With BEEF-vdW, we obtain for tetragonal Cu₄TiTe₄ in #121 a theoretical direct band gap of 1.144 eV.
Calculations on trigonal GaAlBP₃ in #156 (at 16 GPa) with B1WC yield a theoretical direct band gap of 2.480 eV.
With HSE06, we obtain for CuBOSe in Cc a theoretical direct band gap of 2.651 eV.
With HSE06, we obtain for Zn3SSeTe in Imm2 a theoretical direct band gap of 2.141 eV.
With HSE06@PBE, we obtain for InAsO4 in I41/a a theoretical direct band gap of 3.221 eV.
With HSE06, we obtain for tetragonal InAlB₂N₄ in #121 a theoretical direct band gap of 4.138 eV.
Calculations on Cd4SSe3 in Pm (+0.8% biaxial strain in the (001) plane) with r2SCANh yield a theoretical direct band gap of 1.656 eV.
With GW (G₀W₀@r2SCAN), we obtain for CaF2 in Fm-3m (-0.75% uniaxial strain along [111]) a theoretical direct band gap of 11.15 eV. Experimentally, unstrained CaF2 (Fm-3m) has a smallest direct gap of 12.1 eV (far-UV reflectance).
Calculations on orthorhombic AcBr₂I in #63 with MVS yield a theoretical direct band gap of 3.834 eV.
Calculations on tetragonal GaBP₂ in #115 (-0.8% uniaxial strain along [100]) with evGW@r2SCAN yield a theoretical direct band gap of 1.665 eV.
With r2SCAN, we obtain for rhombohedral Zn₂Sc₃InO₈ in #166 (on the lattice of Zn2Al3InO8) a theoretical direct band gap of 3.841 eV.
Calculations on monoclinic CsHS (cesium hydrosulfide) in #11 (-0.5% biaxial strain in the (010) plane) with DD-RSH-CAM yield a theoretical direct band gap of 6.022 eV.
With HSE06, we obtain for CsScGeBr6 in P312 (+4.5% shear strain between [11-20] and [0001]) a theoretical direct band gap of 3.917 eV.
Calculations on alpha-germanium telluride in #160 (+1% biaxial strain in the (0001) plane) with GLLB-SC yield a theoretical direct band gap of 1.163 eV.
Calculations on trigonal Mg₃HgZn₄Te₈ in #156 with LDA+U yield a theoretical direct band gap of 0.523 eV.
With DD-RSH-CAM, we obtain for monoclinic Cs₃RbCu₂P₂ in #6 (-1.2% biaxial strain in the (100) plane) a theoretical direct band gap of 2.158 eV.
With GAM, we obtain for chalcopyrite magnesium silicon nitride (+3% uniaxial strain along [110]) a theoretical direct band gap of 3.980 eV. In the lab, MgSiN2 (Pna21) shows a smallest direct gap of 6.35 eV (film, optical transmittance).
With SCAN0, we obtain for orthorhombic MgB₂C₂ in #58 (+5.4% shear strain between [010] and [001]) a theoretical direct band gap of 3.482 eV.
Calculations on tetragonal Cs₂SrF₄ in #139 (+1% biaxial strain in the (001) plane, other dimensions held) with HISS+SOC yield a theoretical direct band gap of 8.583 eV, a strain energy per atom of 1.161 meV/atom and a ⟨σ∥⟩ (tension positive) of 0.751 GPa.
Calculations on rhombohedral MgAl₂SiO₆ in #148 with HSE06 yield a theoretical direct band gap of 7.856 eV and a hole eff. mass (directional harmonic avg.) of 1.867 m₀.
With rSCAN, we obtain for rhombohedral InBiS₂ in #160 a theoretical direct band gap of 1.028 eV.
With HSE06, we obtain for tetragonal CsKNa₂Se₂ in #99 a theoretical direct band gap of 2.910 eV.
With OFR2, we obtain for rhombohedral CoI₃ in #148 (at 6 GPa) a theoretical direct band gap of 0.752 eV.
With HSE06, we obtain for tetragonal Ba₂LuO₃Cl in #129 a theoretical direct band gap of 4.858 eV.
Calculations on rhombohedral LiBeP in #166 with HSE06 yield a theoretical direct band gap of 2.947 eV.
With HSE06, we obtain for rock-salt barium oxide in #225 (+2.4% biaxial strain in the (001) plane) a theoretical direct band gap of 3.118 eV. When unstrained BaO (NaCl type, Fm-3m) is measured, the smallest direct gap is 3.98 eV (single crystal, 2 K, direct gap at X point).
Calculations on InGa2N3 in Imm2 (at 7.5 GPa) with SCAN0 yield a theoretical direct band gap of 2.985 eV.
Calculations on monoclinic SrSnHgO₂I₂ in #8 with HSE12s yield a theoretical direct band gap of 3.055 eV.
Calculations on orthorhombic Ba₂ZnO₃ in #62 with GW (G₀W₀@r2SCAN) yield a theoretical direct band gap of 4.135 eV.
With LDA, we obtain for tetragonal Na₂SrSbF in #123 (on the lattice of Na2SrBiF) a theoretical direct band gap of 0.963 eV.
With HSE06, we obtain for Hg3ZnS4 in Amm2 (at 2 GPa) a theoretical direct band gap of 0.948 eV.
Calculations on magnesite (magnesium carbonate) in #167 (+1.5% biaxial strain in the (0001) plane, other dimensions held) with HSE06@PBE yield a theoretical direct band gap of 7.655 eV.